wurtzite ZnO, (0001) plane strained biaxially by -2.4% / DFT (PBEsol) / volume per atom: 12 Å³/atom [expt.: unstrained ZnO (P63mc): volume 11.90 Å³/atom (298 K, diffraction)]
trigonal Ta2TiC3 (space group P-3m1), at the lattice parameters of ZrTa2C3 / DFT (PBEsol) / ρ(300 K): 25 μΩ-cm
tetragonal Al2InSbAs2 (space group I-4m2) / r2SCAN meta-GGA / hole effective mass (harmonic mean over directions): 0.178 mₑ
zinc-blende InP (space group F-43m), (111) plane strained biaxially by -0.75% / GFN1-xTB (tight binding) / volume per atom: 26 Å³/atom [expt.: unstrained InP (F-43m): volume 25.03 Å³/atom (diffraction)]
rock-salt SnAs (space group Fm-3m) / PET-OMAD-S (machine-learned potential) / shear modulus (VRH average): 29.37 GPa / aggregate Young's modulus Y (VRH): 77.20 GPa / C11: 134.7 GPa / C12: 36.55 GPa / C44: 20.55 GPa / Poisson's ratio νH in the Hill approximation: 0.314
tetragonal WGeSi (space group I4mm) / DFT (PBEsol) (remark: without LO-TO splitting) / ω_max(Γ): 369 1/cm
cubic PtBe5 (space group F-43m) / DFT (PBEsol) (remark: without LO-TO splitting) / ω_max(Γ): 887 1/cm
orthorhombic B2NP (space group Pmc2_1) / PET-OMat-S (machine-learned potential) (remark: without LO-TO splitting) / ω_max(Γ): 924 1/cm
TiAlRu2 (space group P4/mmm) / r2SCAN meta-GGA / density of states N(E) averaged over approximately EF ± 0.2 eV: 0.592 states/eV per atom / mean carrier speed at the Fermi energy: 3.986 10⁵ m/s
CuAu-ordered In0.5Ga0.5P, (001) plane strained biaxially by +1.5% / GFN1-xTB (tight binding) / volume per atom: 24 Å³/atom
hexagonal SnAuMg (space group P6_3mc), at the lattice parameters of YAuSn / r2SCAN meta-GGA / density of states N(E) averaged over approximately EF ± 0.2 eV: 0.491 states/eV per atom / direction-averaged Drude plasma frequency: 6.146 eV / ab-plane unscreened plasma frequency: 5.949 eV / unscreened plasma frequency along c: 6.522 eV / (ρλ)_avg over directions: 11.54 10⁻¹⁶ Ω m² / resistivity–mean free path product in the basal plane: 12.81 10⁻¹⁶ Ω m²
rhombohedral B2PSb (space group R3m), uniaxially strained by -1.5% along [0001] / PBE+D3(BJ) / average electron effective mass: 0.31 mₑ
Pt2Si (space group I4/mmm), +1% biaxial strain in the (001) plane / DFT (PBEsol) / ρ(300 K): 5 μΩ-cm [expt.: Pt2Si (I4/mmm): resistivity 35.2 μΩ cm (film, 295 K, four-point probe)]
TiSiC2 (space group P-4m2), -0.8% biaxial strain in the (110) plane / DFT (PBEsol) / volume per atom: 12 Å³/atom
hexagonal ScBaGeH (space group P-6m2) / DFT (PBEsol) / volume per atom: 22 Å³/atom
trigonal VZr2CN2 (space group P-3m1) / DFT (PBEsol) (remark: doubtful) / C33: 470.2 GPa / C44: 199.5 GPa / direction-averaged Drude plasma frequency: 4.152 eV / ab-plane unscreened plasma frequency: 4.174 eV / unscreened plasma frequency along c: 4.106 eV / (ρλ)_avg over directions: 13.77 10⁻¹⁶ Ω m²